{"compound": "silicon (Si)", "method": "PET-OMAD-S (machine-learned potential)", "average volume per atom [Å^3/atom]": 20.1, "lab value": "volume = 20.02 Å³/atom (298 K, diffraction)"}
{"compound": "InGaAlP3", "space_group": "P3m1", "method": "r2SCAN meta-GGA", "average electron effective mass [m₀]": 0.16}
{"compound": "SnAl2C2", "space_group": "P-3m1", "method": "r2SCAN meta-GGA", "theoretical density [g/cm³]": 4.720, "mean nearest-neighbor separation [Å]": 2.187, "a-axis lattice constant [Å]": 3.425, "lattice parameter c [Å]": 6.812, "average of the 12 shortest interatomic distances from the Sn site [Å]": 3.044}
{"compound": "TiAlN2", "space_group": "P4/nmm", "method": "optB86b-vdW", "electronic density of states near the Fermi level (within about 0.2 eV) [states/eV per atom]": 0.198}